crystal, symmetry, system, functional, volume [Å³ per atom], expt.
Li2SrPH, Cmcm, -, SevenNet-0 (machine-learned potential), 16.7, -
In2BiSb, P21/m, under biaxial strain of +0.75% in the (100) plane, DFT-PBEsol, 28.4, -
Li2MnZrSe4, P2/m, "collinear AFM, moments changing sign from one (010) plane to the next", DFT-PBEsol, 19.5, -
Ca2Ag2GaSn3, Cm, 0.5 GPa, DFT-PBEsol, 22.9, -
ScRh4In3, Pmmm, "ε_[010] = +3%, uniaxial", DFT-r2SCAN, 16.7, -
Ta2Rh2In, I4/mmm, -, r2SCAN+D3(BJ)-ATM, 16.7, -
AgHg5Cu, I4mm, -, MACE-MPA-0 (machine-learned potential), 21.7, -
MgLa2ZrO6, R-3, -, MACE-MPA-0 (machine-learned potential), 13.5, -
HgFeRh4Al2, P4/mmm, -, r2SCAN+rVV10, 14.1, -
CsRbAg6Se4, Cm, -, DFT-r2SCAN, 25.9, -
CaCu4In, F-43m, 6 GPa, DFT-PBEsol, 14.5, -
NaLaHf2O6, R3, -, optB88-vdW, 13.5, -
melilite-type Ca2ZnGe2O7, -, -, rigid-ion Morse (force field), 14.3, volume 13.66 Å³/atom (diffraction)
Pt2CoAl3, P4/mmm, -, SCAN+rVV10, 12.9, -
KCdCO3F, P-6m2, -, DFT-r2SCAN, 14.0, "volume 14.44 Å³/atom (293 K, diffraction)"
Ga (elemental gallium), Pm-3n, -, rMS-RPBEl, 18.2, "Ga (Cmcm): volume 18.63 Å³/atom (220 K, diffraction)"